Simulation summary

Formula & Symmetry & Functional & Result & expt. \\
\hline
Na2SrZnSb2 & P21/m & HSE06 & theoretical minimum direct energy gap 0.63 eV & - \\
Sn$_4$SrTe$_5$ & I4/m & HSE06 & theoretical minimum direct energy gap 0.98 eV & - \\
BaC$_2$O$_2$N$_2$ (barium cyanate) & R$\bar{3}$ & r2SCAN+rVV10 & theoretical minimum direct energy gap 5.06 eV & - \\
LaRa$_2$I$_2$Br$_5$ & P2$_1$/m & HSE06 & theoretical minimum direct energy gap 4.29 eV & - \\
KI5O13 & C2 & GGA-PBEsol & theoretical minimum direct energy gap 2.92 eV & - \\
AuICl$_4$ & C2/m & HSE06 & theoretical minimum direct energy gap 1.55 eV & - \\
PtNa$_2$S$_2$ & C2/m & HSE06 & theoretical minimum direct energy gap 2.84 eV & - \\
cubic lead hafnium oxide & - & HSE06 & theoretical minimum direct energy gap 3.50 eV; calculated density 10.21 g cm⁻³; E$_{compound}$ − E$_{competing}$ phases 79 meV per atom & PbHfO3 (perovskite, Pbam): band gap 3.4 eV (optical measurement) \\
GaZn$_2$NaO$_4$ & Pmn2$_1$ & HSE06 & theoretical minimum direct energy gap 3.48 eV & - \\
ZnCd$_3$Te$_4$ & I$\bar{4}$2m & HSE06 & theoretical minimum direct energy gap 1.71 eV & - \\
CsPbBr3 & P4/mbm & HSE06 & theoretical minimum direct energy gap 2.38 eV & - \\
Zn$_3$Li$_2$SiSb$_4$ & I$\bar{4}$2m & GGA-PBEsol & theoretical minimum direct energy gap 0.31 eV & - \\
Cd$_4$NaP$_3$ & R$\bar{3}$m & HSE06 & theoretical minimum direct energy gap 0.59 eV & - \\
SnS & R3m & r2SCAN+rVV10 & theoretical minimum direct energy gap 0.24 eV & SnS (Pnma): smallest direct gap 1.23 eV (20 K, photoreflectance) \\
Sb$_2$O$_3$ (antimony sesquioxide) & Ama2 & HSE06 & theoretical minimum direct energy gap 4.28 eV & Sb2O3 (Pccn): optical gap 3.32 eV (taking the transition as direct, at an unstated temperature, by diffuse reflectance, on a powder) \\
ReNbO$_6$ & I4 & HSE06 & theoretical minimum direct energy gap 2.08 eV & - \\
LiCuTe & P4/nmm & r2SCAN+rVV10 & theoretical minimum direct energy gap 1.85 eV & - \\
Rb3NaGe4 & Cmcm & HSE06 & theoretical minimum direct energy gap 1.87 eV & - \\
HfNF & Pmmn & HSE06 & theoretical minimum direct energy gap 3.46 eV & - \\
β-LiAsSe$_2$ & - & HSE06 & theoretical minimum direct energy gap 1.24 eV & band gap 1.11 eV (powder) \\
wurtzite-stannite MgCu$_2$SiSe$_4$ & - & HSE06 & theoretical minimum direct energy gap 2.11 eV & - \\
NaAsSe$_2$ & P2/c & r²SCAN & theoretical minimum direct energy gap 1.68 eV & NaAsSe2 (gamma, monoclinic Pc): band gap 1.87 eV (powder, 300 K, diffuse reflectance) \\
InKBr$_2$ & P4/mmm & HSE06 & theoretical minimum direct energy gap 1.95 eV & - \\
Na4Ti5O12 & P-3 & HSE06 & theoretical minimum direct energy gap 4.25 eV & - \\